Calculated properties

Q: What does GGA-PBEsol give for Ti5Pt3Ni2Ge5 (C2) (under 15 GPa pressure)?
A: The calculated smallest direct gap is 0.892 eV.

Task: estimate the LDA result for Zr6CuTe2 (P-62m).
Answer: density of states within about 0.2 eV of the Fermi level 0.583 states/eV per atom

Task: estimate the GGA-PBEsol result for Hf4Cr2IrRh (P4/mmm).
Answer: volume 16.3 Å³ per atom

Task: estimate the LDA result for C4H5N3Se (P-1).
Answer: electron effective mass 1.88 electron masses

Q: What does GGA-PBEsol give for PbAl2SnO6 (P4/mmm)?
A: The density of states within about 0.2 eV of the Fermi level is 0.243 states/eV per atom.

Q: What does PET-OMAD-S (machine-learned potential) give for ZrNb2WC4 (R3m)?
A: The elastic constant C44 is 184.5 GPa, the Poisson's ratio (Hill average) is 0.275, the longitudinal speed of sound in a polycrystal is 7.066 km/s, the transverse speed of sound in a polycrystal is 3.935 km/s and the elastic Debye temperature is 583.6 K.

Task: estimate the GGA-PBEsol result for Sc4AuCu2Ga (R-3m).
Answer: bulk modulus 101 GPa

Task: estimate the r²SCAN result for Sc3BP4 (R3m).
Answer: volume 22.0 Å³ per atom

Task: estimate the v2-sregTM result for Cu2ZnPbS4 (Ama2).
Answer: density of states within about 0.4 eV of the Fermi level 0.453 states/eV per atom

Task: estimate the r²SCAN result for TaPd6Zn (P4/mmm).
Answer: formation energy -0.49 eV per atom

Task: estimate the LDA result for CoCu (P-6m2) (at 2 GPa).
Answer: density of states within about 0.2 eV of the Fermi level 1.142 states/eV per atom, mean Fermi velocity 2.863 10⁵ m/s, spin polarisation near the Fermi level -66.71 % and largest spin moment on one atom 1.482 μB

Q: What does GGA-PBEsol give for Bi5GeS4 (I4/m)?
A: The reflectance at 589 nm is 70.70 %, the refractive index at 589 nm is 2.577, the extinction coefficient at 589 nm is 4.731, the refractive index at 193 nm is 1.227 and the extinction coefficient at 193 nm is 1.385.

Q: What does HSE06 give for CuFeS2 (P-4m2) (same cell size and shape as CuAlS2)?
A: The largest spin moment on one atom is 3.924 μB.
Experimentally, unstrained CuFeS2 (chalcopyrite, tetragonal, I-42d) has an ordered moment of 3.23 μB (for Fe, 300 K, powder neutron diffraction).

Q: What does r2SCAN+D3(BJ) give for C3H9ClSi (P21/m) (under 4 GPa pressure)?
A: The volume is 8.6 Å³ per atom.
Experiment gives C3H9ClSi (P21/m) at ambient pressure a volume of 11.72 Å³/atom (157 K, diffraction).

Q: What does r²SCAN give for ordered Ba0.5Ca0.5AgAs (P-3m1) (ε_[11-20] = -1.5%, uniaxial)?
A: The volume is 24.7 Å³ per atom.

Task: estimate the GGA-PBEsol result for MoFeIr2 (P4/mmm) (ε_[001] = -2.4%, uniaxial).
Answer: density of states within about 0.2 eV of the Fermi level 0.788 states/eV per atom, mean Fermi velocity 3.977 10⁵ m/s, energy relative to the unstrained cell 10.67 meV/atom and uniaxial stress, positive in tension -10.36 GPa

Task: estimate the r²SCAN result for GaBN2 (P-4m2) (under uniaxial strain of +2% in the [110] direction, other dimensions fixed) (remark: doubtful: the result may have an error that comes from the set-up or the analysis).
Answer: electron effective mass 0.46 electron masses

Q: What does MACE-MPA-0 (machine-learned potential) give for MgAlInGeO6 (R3)?
A: The elastic constant C44 is 76.29 GPa, the Poisson's ratio (Hill average) is 0.277, the longitudinal speed of sound in a polycrystal is 7.326 km/s, the transverse speed of sound in a polycrystal is 4.066 km/s and the elastic Debye temperature is 616.7 K.

Q: What does LDA give for Rh3Cu2Ag2 (Amm2)?
A: The magnetic moment is 0.00 μB per atom.

Task: estimate the revPBE0 result for Mg2ZnAs2 (Ibam) (ε_[001] = +1.5%, uniaxial) (remark: doubtful: the gap is so narrow that the bands may be crossed or inverted).
Answer: calculated smallest direct gap 0.151 eV

Task: estimate the optB86b-vdW result for NaCaLuH6 (P-6).
Answer: volume 10.7 Å³ per atom

Q: What does HSE06 give for Nb3Pt2 (P63/mmc) (same cell size and shape as Mo3Pt2)?
A: The density of states within about 0.2 eV of the Fermi level is 0.583 states/eV per atom.

Q: What does GGA-PBEsol give for Be2Si2NAs3 (C2)?
A: The electron effective mass is 0.28 electron masses.

Q: What does GGA-PBEsol give for Au3Cu7 (C2/m) (ε_[100] = +2.4%, uniaxial)?
A: The density of states within about 0.2 eV of the Fermi level is 0.287 states/eV per atom, the energy relative to the unstrained cell is 2.917 meV/atom and the uniaxial stress, positive in tension is 2.695 GPa.

Task: estimate the TASK result for CuBiSb (I4mm) (same cell size and shape as CuInSb) (remark: doubtful).
Answer: mean Fermi velocity 9.853 10⁵ m/s

Task: estimate the HSE06 result for Pb3Hg2S4Se (I-4m2).
Answer: calculated band gap 1.30 eV

Task: estimate the MACE-MPA-0 (machine-learned potential) result for L12 Fe3Ga (ε_[111] = -1.5%, uniaxial).
Answer: volume 12.2 Å³ per atom
Experimentally, unstrained Fe3Ga (Pm-3m) has a volume of 12.67 Å³/atom (diffraction).

Task: estimate the HSE06+D3 result for Sn3SiS4Se4 (P2/m) (+1.5% biaxial strain in the (100) plane, other dimensions held).
Answer: calculated band gap 1.54 eV

Q: What does HSE06 give for Mg2MnBr6 (R-3)?
A: The magnetic moment is 0.56 μB per atom.

Q: What does HSE06 give for TaW4Cr4 (I4/mmm) (under 12 GPa pressure)?
A: The calculated band gap is 0.00 eV.

Task: estimate the HSE06 result for Na2AuGaF6 (C2/m) (ε_biax = +1% in the (100) plane, all other strains zero).
Answer: calculated band gap 4.52 eV

Task: estimate the r²SCAN result for ordered Mg0.25Cd0.25Zn0.5Te (I-4m2).
Answer: density 6.320 g/cm³, mean distance to the nearest neighbour 2.852 Å, lattice constant a 5.907 Å, lattice constant c 11.71 Å and mean distance from the Te site to its 6 nearest neighbours 2.947 Å